[WC] Hf2PdSi2 (#127): electronic density of states near the Fermi level (within about 0.2 eV) = 0.352 states/eV per atom
[HISS] CsCl-type FeAl, -2% uniaxial strain parallel to [110] (remark: doubtful: the cells may be in different spin or electronic states, so their differences needn't come from the stated change): electronic density of states near the Fermi level (within about 0.2 eV) = 0.128 states/eV per atom, spin polarization ratio near the Fermi energy = 2.14 %, highest spin magnetic moment among all atomic sites = 0.949 μB [measured: unstrained FeAl (Pm-3m): ordered moment 0 μB (for Fe)]
[PBEsol] NbPt (Pm-3m): electronic density of states near the Fermi level (within about 0.2 eV) = 1.475 states/eV per atom, average electron speed at the Fermi level = 4.579 10⁵ m/s, relative energy E_rel (reference: Pmma structure) = 387.8 meV atom⁻¹
[PBEsol] CeCo2Si2 (#139): electronic density of states near the Fermi level (within about 0.2 eV) = 1.283 states/eV per atom
[r2SCAN] Mo3Co2Cu3 (R32), on the lattice of Mo3Rh2Cu3: electronic density of states near the Fermi level (within about 0.2 eV) = 0.637 states/eV per atom, spin polarization ratio near the Fermi energy = -19.51 %, G_H = 51.34 GPa, VRH Young's modulus = 137.3 GPa, C11 = 215.5 GPa, C12 = 87.08 GPa
[PBEsol] Ni7Sn (#187), ε_biax = -3.6% in the (0001) plane, all other strains zero: electronic density of states near the Fermi level (within about 0.2 eV) = 1.468 states/eV per atom, spin polarization ratio near the Fermi energy = -51.13 %, highest spin magnetic moment among all atomic sites = 0.411 μB, strain-induced change in total energy = 50.53 meV atom⁻¹, average of the two in-plane principal stresses (tension taken as positive) = -21.36 GPa
[r2SCAN] NbRh2 (#139): electronic density of states near the Fermi level (within about 0.2 eV) = 0.942 states/eV per atom, average electron speed at the Fermi level = 4.931 10⁵ m/s, G_H = 79.45 GPa, VRH Young's modulus = 214.3 GPa, C11 = 383.0 GPa, C12 = 122.5 GPa
[PBEsol] NiZn7 (Fm-3m), -2.4% biaxial strain in the (111) plane: electronic density of states near the Fermi level (within about 0.2 eV) = 0.277 states/eV per atom, strain-induced change in total energy = 11.45 meV atom⁻¹, average of the two in-plane principal stresses (tension taken as positive) = -5.494 GPa
[PBEsol] Mo2S3 (#11), +1.5% uniaxial strain parallel to [010]: electronic density of states near the Fermi level (within about 0.2 eV) = 0.431 states/eV per atom, strain-induced change in total energy = 2.305 meV atom⁻¹, uniaxial stress (+ tensile, − compressive) = 3.182 GPa
[r2SCAN] La2PdZnSb2O2 (P-4m2): electronic density of states near the Fermi level (within about 0.2 eV) = 0.257 states/eV per atom
[vdW-DF-C09] TaRu4Au (F-43m): electronic density of states near the Fermi level (within about 0.2 eV) = 1.391 states/eV per atom
[SG4] Cu2ZnSnSe2Te2 (#5), +0.75% uniaxial strain parallel to [001]: electronic density of states near the Fermi level (within about 0.2 eV) = 0.078 states/eV per atom
[TM] HgSbAs (C2/m): electronic density of states near the Fermi level (within about 0.2 eV) = 0.339 states/eV per atom
[PBEsol] Zr2Co2Ni (#71), (001) in-plane biaxial strain of +1.6%: electronic density of states near the Fermi level (within about 0.2 eV) = 1.149 states/eV per atom, strain-induced change in total energy = 4.752 meV atom⁻¹, average of the two in-plane principal stresses (tension taken as positive) = 3.196 GPa
[LDA] SrLi4P2 (#65): electronic density of states near the Fermi level (within about 0.2 eV) = 0.141 states/eV per atom
[r2SCAN] RhNiAl2 (#225): electronic density of states near the Fermi level (within about 0.2 eV) = 0.591 states/eV per atom, average electron speed at the Fermi level = 5.027 10⁵ m/s